Calculated properties

At the r2SCAN meta-GGA level, CrCo<sub>3</sub>Se<sub>4</sub> in P-43m shows a largest local spin moment inside an integration sphere of 2.63 Bohr magnetons.
At the r2SCAN meta-GGA level, Zr4CoNiP2 in Pm shows a largest local spin moment inside an integration sphere of 0.92 Bohr magnetons.
At the r2SCAN meta-GGA level, ZnPt<sub>12</sub>Ni<sub>3</sub> in P4/mmm shows a largest local spin moment inside an integration sphere of 1.06 Bohr magnetons.
At the r2SCAN+rVV10 level, Mn2Sb2Yb in P-3m1 shows a largest local spin moment inside an integration sphere of 4.18 Bohr magnetons. As measured, Mn2Sb2Yb (P-3m1) has an ordered moment of 3.6 μB (trigonal CaAl2Si2-type, for Mn, neutron diffraction).